SnSi4C5 (P3m1), +1% uniaxial strain along [1-100] by SevenNet-l3i5 (machine-learned potential) => volume 12 Å³/atom
ilmenite-type ZnGeO3 (R-3), uniaxial strain ε = +2% along [1-100] by DFT-PBE => volume 10 Å³/atom
MgSiV2O8 (Amm2) by DFT (LDA) (remark: doubtful) => mean electron mass 1.60 m_e
BaSr2Sn3O6 (C2) by DFT (LDA) => mean distance from the Sn site to its 4 nearest neighbours 2.132 Å
Fe2CoPt (Pmm2) by MACE-MPA-0 (machine-learned potential) (remark: doubtful: it relaxed to a cell whose proportions differ from the given one's by over 8%) => lowest optical phonon at the zone centre (negative if imaginary) 66.72 cm⁻¹
alpha-Si3N4 (P31c), -0.5% biaxial strain in the (0001) plane by DFT-PBE => computed band gap 4.8 eV; vs experiment: unstrained Si3N4 (P31c): optical gap = 5.6 eV (powder, diffuse reflectance edge)
ordered ReSe1.5Te0.5 (P3m1) by PET-OMat-S (machine-learned potential) (remark: doubtful: it includes the strain energy of another functional's geometry) => energy of formation 0.0 eV/atom
GaAlPSb (Pmm2) by DFT-PBEsol => lowest optical phonon at the zone centre (negative if imaginary) 72.66 cm⁻¹
In2Ga2P3Sb (Cmm2), Imm2-type ordering by DFT-PBEsol => volume 25 Å³/atom
ZrSiO4 (Cmmm), external pressure of 12 GPa by HSEsol => computed band gap 3.2 eV; vs experiment: ZrSiO4 (amorphous) at ambient pressure: band gap = 6.0 eV
InGaAlSb3 (Cm) by DFT-PBE => hole mass (harmonic mean over directions) 0.064 m_e
Mg6SeTe5 (P-3m1) by DFT-PBE => computed smallest direct gap 1.012 eV
Fe5Co3 (Im-3m), +1.5% biaxial strain in the (111) plane by DFT-PBEsol => net moment 2.3 μB/atom
TiMoSi (P-62m) by SevenNet-0 (machine-learned potential) => bulk modulus 168 GPa
SnSi5C6 (Cm), (001) plane strained biaxially by -2% by DFT-PBE => longest distance from C to its first shell of neighbours 2.121 Å, strain normal to the (001) plane 0.497 %
Ti2SnO6 (C2) by DFT-PBEsol (remark: doubtful) => hole mass (harmonic mean over directions) 4.683 m_e
chalcopyrite CuGaSe2, external pressure of 6 GPa by GLLB-SC => computed smallest direct gap 1.446 eV; vs experiment: CuGaSe2 (chalcopyrite, I-42d) at ambient pressure: band gap = 1.63 eV (298 K, one of two listed values)
antiferrodistortive SrTiO3, applied [110]–[001] shear of +4.5% by DFT-PBEsol => energy relative to the unstrained cell 7.652 meV/atom, shear stress 4.824 GPa
GeSe, two-dimensional crystal, +0.8% in-plane uniaxial strain perpendicular to the shortest lattice vector by LAK (remark: doubtful: the k-points may have missed a band edge, or a crossing of bands) => mean electron mass 0.32 m_e
ordered W0.75Mo0.25S2 (Imm2), -3% [100] uniaxial strain, lateral dimensions fixed by PBE+D3(BJ) => mean distance to the nearest neighbour 2.389 Å, shortest distance from S to its first shell of neighbours 2.384 Å, longest distance from S to its first shell of neighbours 2.410 Å
MgZnSSe (P3m1), (0001) plane strained biaxially by -1.2% by GLLB-SC => computed smallest direct gap 3.488 eV
Ag2VF6 (P-3m1) by DFT (r2SCAN) => net moment 0.1 μB/atom
Sb4N5 (I4/m) by DFT (LDA) => density of states within about 0.2 eV of the Fermi level 0.285 states/eV per atom
Sr2FeNbO6 (P4/mmm) by DFT (LDA) => density of states within about 0.2 eV of the Fermi level 0.283 states/eV per atom, spin polarisation near the Fermi level -37.66 %, largest spin moment on one atom 2.934 μB
Zn3SSeTe (Cm), -1.6% uniaxial strain along [010] by Stillinger-Weber (force field) => volume 24 Å³/atom
NaAgBr2 (P4/mmm) by PET-MAD-S 1.6 (machine-learned potential) => lowest optical phonon at the zone centre (negative if imaginary) 44.52 cm⁻¹
akimotoite (MgSiO3) (R-3), uniaxial strain ε = +2% along [0001] by DFT-PBEsol (remark: without LO-TO splitting) => top optical phonon 759 cm-1; vs experiment: unstrained MgSiO3 (R-3): highest zone-centre phonon = 802 cm⁻¹ (powder, 293 K, Raman spectroscopy)
PtNi5 (Pmmm) by DFT-PBEsol => net moment 0.6 μB/atom
GaAlSb2 (P3m1) by DFT-PBE => computed smallest direct gap 0.169 eV
La2ScAl3O9 (P-3m1) by DFT (r2SCAN) => energy of formation -3.4 eV/atom
Zn4WO7 (F-43m) by DFT-PBEsol => elastic constant C44 55.11 GPa, Poisson's ratio (Hill average) 0.394, longitudinal speed of sound in a polycrystal 5.963 km/s, transverse speed of sound in a polycrystal 2.491 km/s, elastic Debye temperature 356.9 K
GdZn2 (P6/mmm), external pressure of 3 GPa by DFT (r2SCAN) => mean Fermi velocity 4.738 10⁵ m/s, spin polarisation near the Fermi level 14.67 %, largest spin moment on one atom 6.962 μB